DFT results

Crystal & Symmetry & System & Functional & Remark & Ionization energy [eV] & measured \\
\hline
InAlSb2 & R3m & (11-20) surface, 9.0 Å film & HSE06 hybrid DFT & - & 5.1 & - \\
Cl$_{4}$K$_{2}$Mg & I4/mmm & (100) facet, 7.4 Å film & PBE+D3(BJ) & - & 6.1 & - \\
Sb8Se6Te5S & - & sheet & HSE06 hybrid DFT & doubtful & 4.8 & - \\
AsBeLi & P4/nmm & (100) facet, 5.6 Å film & GGA-PBEsol & - & 4.3 & - \\
AsIn$_{3}$Sb$_{2}$ & I-4m2 & (100) facet, 4.6 Å film & GGA-PBE & - & 4.8 & - \\
ordered Sc$_{0.75}$In$_{0.25}$N & R-3m & (11-20) facet, 8.1 Å film & GGA-PBE & - & 3.7 & - \\
HSi$_{3}$Sn & - & 2D slab & DFT-LDA & - & 4.6 & - \\
beta-gallium selenide & P6$_{3}$/mmc & 2D slab, 1 layer & PBE+D3(BJ) & - & 5.9 & GaSe (P-6m2): ionisation energy = 5.4 eV (ultraviolet photoemission in ultrahigh vacuum) \\
rutile TiO2 & P42/mnm & (100) surface, 9.2 Å film & GGA-PBEsol & - & 7.7 & TiO2 (P42/mnm): ionisation energy = 8.2 eV ((110) face) \\
As$_{2}$Ga$_{3}$InSb$_{2}$ & P3m1 & (11-20) facet, 6.4 Å film & GGA-PBEsol & - & 4.9 & - \\
ordered GaSe$_{0.5}$S$_{0.5}$ & - & 2D slab & DFT-LDA & - & 5.7 & - \\
Ca$_{2}$S$_{3}$SeZn$_{2}$ & P3m1 & (11-20) facet, 10.4 Å film & DFT-LDA & - & 5.3 & - \\
GeSi$_{3}$Sn$_{2}$ & Imm2 & (100) facet, 4.1 Å film, hydrogen-capped & HSE06@PBE & - & 5.2 & - \\
Al2O3 & R-3 & (11-20) surface, 9.7 Å film & PBE+D3(BJ) & - & 7.4 & - \\
CGeSn$_{2}$ & R3m & (11-20) facet, 3.9 Å film & GGA-PBEsol & - & 4.6 & - \\
CdSnTe$_{2}$ & R-3m & (11-20) facet, 4.3 Å film & GGA-PBE & - & 4.8 & - \\
CGe$_{5}$ & P3m1 & (11-20) facet, 7.5 Å film & r2SCAN meta-GGA & - & 4.7 & - \\
magnesium titanate & - & (0001)-oriented film, about 9 Å thick, with Si for the outermost Ti & HSE06 hybrid DFT & - & 8.3 & - \\
CdZnSe2 & P3m1 & (11-20) surface, 6.2 Å film & GGA-PBEsol & - & 5.9 & - \\
InN$_{4}$ScY$_{2}$ & I-4m2 & (100) facet, 12.0 Å film & DFT-LDA & - & 4.0 & - \\
Al$_{5}$As$_{6}$Ga & P31m & (10-10) facet, 18.2 Å film & GGA-PBEsol & - & 5.2 & - \\
Pb4TeSSe2 & P4mm & (110) surface, 12.3 Å film & GGA-PBEsol & - & 4.4 & - \\
2H-tungsten ditelluride & - & 2D slab, 3 layers & HSE06@PBE & - & 4.7 & - \\
rock-salt zinc oxide & Fm-3m & (001) facet, 6.4 Å film & PW91 & - & 5.1 & ZnO (P63mc): ionisation energy = 7.82 eV (photoemission threshold) \\